r²SCAN run on InAl2BS6 (P3_1) finished: magnetic moment = 0.00 μB/atom
r2SCAN+U run on NiAl3O5 (P2/m) finished: formation enthalpy = -2.80 eV/atom
HSE06 run on MgZn3S4 (I4/mmm) finished: calculated band-gap energy = 0.83 eV; vs expt.: Zn0.75Mg0.25S (alloy, P63mc): band gap 3.95 eV (film, 300 K, optical transmission)
derived from VASP (r2SCAN) and from the RPA on formation and cohesion (on r2SCAN's orbitals) run on Cu3VO4 (I-42m) finished: formation energy difference (RPA − DFT) = 0.08 eV/atom
HSE06 run on Ba3Sc4O9 (P6_3/m) finished: cell volume per atom = 14.5 Å³ per atom
r²SCAN run on BaTi2Bi2 (I4/mmm), (103) face finished: work function Φ = 3.41 eV
r2SCAN+rVV10 run on PtO2(NO2)(NO3) (P4_2) finished: magnetic moment = 0.00 μB/atom
r2SCAN+rVV10 run on cadmium(II) telluride (CdTe) (Im-3) finished: magnetic moment = 0.00 μB/atom